DFT results

When Fe2YbO4 (R-3m) is measured, the volume is 12.33 Å³/atom (diffraction). With r2SCAN+D4, we obtain for Fe2YbO4 (space group R-3m) a cell volume per atom of 12.1 Å³ per atom. Measurements on Nd3Te4 (I-43d) find a volume of 29.95 Å³/atom (diffraction). Calculations on Nd3Te4 (space group I-43d) with RPBE yield a cell volume per atom of 32.1 Å³ per atom. Experimentally, SnIrZr (P-62m) has a volume of 18.88 Å³/atom (diffraction). With DFT-PBE, we obtain for SnIrZr (space group P-62c) a cell volume per atom of 19.5 Å³ per atom. When In4Ba5Te4S7 (Imm2) is measured, a = 4.376, b = 39.11, c = 7.345 Å (293 K, diffraction, on the paper's own axes). Calculations on In4Ba5Te4S7 (space group Imm2) with rev-vdW-DF2 yield a unit-cell parameter a of 4.392 Å, a b-axis lattice constant of 39.075 Å and a length of lattice vector c of 7.356 Å. Measurements on Sr2MgSi2O7 (P-421m) find a = 8.011, c = 5.164 Å (295 K, powder XRD). Calculations on Sr-åkermanite (Sr2MgSi2O7) (space group P-421m) with revPBE+D3 yield a unit-cell parameter a of 8.031 Å and a length of lattice vector c of 5.185 Å. Measurements on NaBr (Fm-3m) find a zone-centre LO phonon of 209 cm⁻¹ (infrared reflectivity oscillator fit). With B3LYP, we obtain for rock-salt NaBr (space group Fm-3m) a highest Γ-point phonon frequency including LO-TO splitting of 195 1/cm and a Γ-point LO phonon wavenumber of 195 1/cm. With DFT-PBEsol, we obtain for Ta2NiO6 (space group P42/mnm) a formation energy of -2.40 eV/atom. With r2SCAN+D3, we obtain for TiN (remark: the same as its TO mode, since it is a metal in this method) a Γ-point LO phonon wavenumber of 537 1/cm. With DFT (r2SCAN), we obtain for TiBa2Ge2O8 (space group Cmm2) (structure relaxed with r2SCAN+rVV10) an ε_inf of 3.31. With PBE+D3, we obtain for SrNa2GeS4 (space group R3c) a formation energy of -1.27 eV/atom. As measured, Ru4CeP12 (Im-3) has a = 8.042 Å (polycrystal, X-ray diffraction). Calculations on skutterudite Ru4CeP12 with RPBE yield a unit-cell parameter a of 8.126 Å. When Tl2TeBr6 (P4/mnc) is measured, the optical gap is 2.06 eV (optical). Calculations on Tl2TeBr6 (space group P4/mnc) with PBE0 yield a calculated energy band gap of 3.48 eV. In experiments on NaI (Fm-3m), the highest zone-centre phonon is 115 cm⁻¹ (film, far-infrared transmission). With revPBE, we obtain for B1 NaI (remark: without LO-TO splitting) a top zone-centre optical mode of 87 1/cm. Calculations on alpha-BeCl2 (space group Ibam) with DFT (r2SCAN) yield a calculated minimum direct energy gap of 7.49 eV. Measurements on Fe3P (I-4) find an ordered moment of 1.83 μB (for Fe, neutron diffraction). Calculations on schreibersite (Fe3P) with revPBE yield a m_spin(Fe) of 2.31 μ_B. Experiment gives CrP4 (C2/c) a = 5.192, b = 10.761, c = 5.77 Å (powder X-ray diffraction, on the paper's own axes). Calculations on CrP4 (space group C2/c) with r2SCANh yield a unit-cell parameter a of 5.201 Å, a b-axis lattice constant of 10.870 Å, a length of lattice vector c of 6.138 Å and an interaxial angle β of 112.91 °. When GaLaO3 (Pnma) is measured, the volume is 11.78 Å³/atom (diffraction). Calculations on orthorhombic GaLaO3 (space group Pnma) with RPBE yield a cell volume per atom of 12.6 Å³ per atom. With RPBE, we obtain for Al2W3O12 (space group Pbcn) a unit-cell parameter a of 12.991 Å, a b-axis lattice constant of 9.256 Å and a length of lattice vector c of 9.331 Å. Measurements on CePO4 (P21/c) find a volume of 12.45 Å³/atom (diffraction). With r2SCAN0, we obtain for monazite CePO4 a cell volume per atom of 12.4 Å³ per atom. Experiment gives AlTi (P4/mmm) a formation enthalpy of -72.7 kJ/mol, or -0.377 eV per atom. Calculations on γ-AlTi (space group P4/mmm) with revPBE+D3 yield a formation energy of -0.41 eV/atom. Calculations on TbB2 (space group P6/mmm) with BLYP yield a formation energy of -0.47 eV/atom. Calculations on V3BiPb3O12 (space group Cc) with LAK yield a unit-cell parameter a of 10.915 Å, a b-axis lattice constant of 15.435 Å, a length of lattice vector c of 9.443 Å and an interaxial angle β of 125.27 °. In experiments on Na3MoO4Cl (P4/nmm), the volume is 16.66 Å³/atom (296 K, diffraction). With B3LYP, we obtain for Na3MoO4Cl (space group P4/nmm) a cell volume per atom of 17.0 Å³ per atom. Calculations on LiNb3O8 (space group P21/c) with revPBE+D3 yield an ε_inf of 5.57.